{"compound": "monoclinic O2 Zr5", "space_group": "C2/c, no. 15", "method": "r2SCAN meta-GGA", "resistivity ρ at 300 K [micro-ohm cm]": 79.5}
{"compound": "orthorhombic Cu4 Sc3 Si4", "space_group": "Immm, no. 71", "method": "r2SCAN meta-GGA", "resistivity ρ at 300 K [micro-ohm cm]": 16.6}
{"compound": "V8Rh", "space_group": "R-3", "method": "DFT (PBEsol)", "resistivity ρ at 300 K [micro-ohm cm]": 20.6}
{"compound": "cubic N4 Sc1 Ti3", "space_group": "Pm3̄m, no. 221", "method": "DFT (PBEsol)", "resistivity ρ at 300 K [micro-ohm cm]": 15.6}
{"compound": "tetragonal La4 O1 Zn2", "space_group": "I4/mmm, no. 139", "method": "r2SCAN meta-GGA", "resistivity ρ at 300 K [micro-ohm cm]": 52.7}
{"compound": "orthorhombic Hf5 Sc1 Si4", "space_group": "Amm2, no. 38", "method": "r2SCAN meta-GGA", "resistivity ρ at 300 K [micro-ohm cm]": 50.4}
{"compound": "LuNbC2", "space_group": "R-3m", "method": "DFT (PBEsol)", "resistivity ρ at 300 K [micro-ohm cm]": 24.2}
{"compound": "tetragonal Ni4 Si1 Zn3", "space_group": "P4/mmm, no. 123", "method": "DFT (PBEsol)", "resistivity ρ at 300 K [micro-ohm cm]": 8.4}
{"compound": "tetragonal Ge1 Ni1 Pd1", "space_group": "P4/nmm, no. 129", "method": "r2SCAN meta-GGA", "resistivity ρ at 300 K [micro-ohm cm]": 11.6}
{"compound": "CrB-type vanadium monoboride", "method": "DFT (PBEsol)", "resistivity ρ at 300 K [micro-ohm cm]": 9.0, "measured": "resistivity = 35 μΩ cm (293 K)"}
{"compound": "HfTi4N4", "space_group": "I4/m", "method": "r2SCAN meta-GGA", "resistivity ρ at 300 K [micro-ohm cm]": 41.0}
{"compound": "orthorhombic Ba4 Cd3 Na1", "space_group": "Pmmm, no. 47", "method": "r2SCAN meta-GGA", "resistivity ρ at 300 K [micro-ohm cm]": 55.3}
{"compound": "orthorhombic Ga1 Hf2 Si1", "space_group": "Amm2, no. 38", "method": "r2SCAN meta-GGA", "resistivity ρ at 300 K [micro-ohm cm]": 19.5}
{"compound": "Th3Cd2C", "space_group": "Cmmm", "method": "r2SCAN meta-GGA", "resistivity ρ at 300 K [micro-ohm cm]": 54.1}
{"compound": "Sr3Mg4Ge4", "space_group": "Immm", "method": "DFT (PBEsol)", "resistivity ρ at 300 K [micro-ohm cm]": 104.2}
{"compound": "tetragonal Al4 Ni3 Rh1", "space_group": "P4/mmm, no. 123", "method": "r2SCAN meta-GGA", "resistivity ρ at 300 K [micro-ohm cm]": 7.5}
{"compound": "TbCoSi3", "space_group": "I4mm", "method": "r2SCAN meta-GGA", "resistivity ρ at 300 K [micro-ohm cm]": 22.0}
{"compound": "orthorhombic Hf1 N4 Sc3", "space_group": "Cmmm, no. 65", "method": "DFT (PBEsol)", "resistivity ρ at 300 K [micro-ohm cm]": 9.7}
{"compound": "Pd2AgGa", "space_group": "P4/mmm", "method": "r2SCAN meta-GGA", "resistivity ρ at 300 K [micro-ohm cm]": 5.3}
{"compound": "orthorhombic Cr1 Os1 V4", "space_group": "Cmmm, no. 65", "method": "r2SCAN meta-GGA", "resistivity ρ at 300 K [micro-ohm cm]": 6.6}
{"compound": "anti-NiAs-type rhodium monoboride", "method": "DFT (PBEsol)", "resistivity ρ at 300 K [micro-ohm cm]": 7.4}
{"compound": "monoclinic Nb2 Se1 Te2", "space_group": "C2/m, no. 12", "method": "r2SCAN meta-GGA", "resistivity ρ at 300 K [micro-ohm cm]": 169.9}
{"compound": "monoclinic C3 O2 Ti6", "space_group": "C2/m, no. 12", "method": "r2SCAN meta-GGA", "resistivity ρ at 300 K [micro-ohm cm]": 29.1}
{"compound": "NaCl-type lanthanum monoselenide", "method": "DFT (PBEsol)", "resistivity ρ at 300 K [micro-ohm cm]": 17.5, "measured": "resistivity = 50 μΩ cm (NaCl type)"}
{"compound": "orthorhombic C3 V4", "space_group": "Cmmm, no. 65", "method": "r2SCAN meta-GGA", "resistivity ρ at 300 K [micro-ohm cm]": 29.6}
{"compound": "NaCl-type zirconium monoarsenide", "method": "DFT (PBEsol)", "resistivity ρ at 300 K [micro-ohm cm]": 33.6, "measured": "ZrAs (P63/mmc): resistivity = 393 μΩ cm (powder, 300 K, four-lead)"}
{"compound": "rhombohedral C2 N2 Ta1 Zr3", "space_group": "R3̄m, no. 166", "method": "r2SCAN meta-GGA", "resistivity ρ at 300 K [micro-ohm cm]": 19.0}
{"compound": "hexagonal Ag2 Ca1 Zn3", "space_group": "P6/mmm, no. 191", "method": "r2SCAN meta-GGA", "resistivity ρ at 300 K [micro-ohm cm]": 12.6}
{"compound": "Ba2N", "space_group": "R-3m", "method": "DFT (PBEsol)", "resistivity ρ at 300 K [micro-ohm cm]": 113.1, "measured": "resistivity = 160 μΩ cm (293 K, ideal resistivity)"}
{"compound": "hexagonal Ag3 Hg1", "space_group": "P6₃/mmc, no. 194", "method": "r2SCAN meta-GGA", "resistivity ρ at 300 K [micro-ohm cm]": 5.3}
{"compound": "Ti4C3N", "space_group": "R-3m", "method": "DFT (PBEsol)", "resistivity ρ at 300 K [micro-ohm cm]": 13.4}
{"compound": "orthorhombic Ga1 N1 Ti3", "space_group": "Cmcm, no. 63", "method": "r2SCAN meta-GGA", "resistivity ρ at 300 K [micro-ohm cm]": 30.1}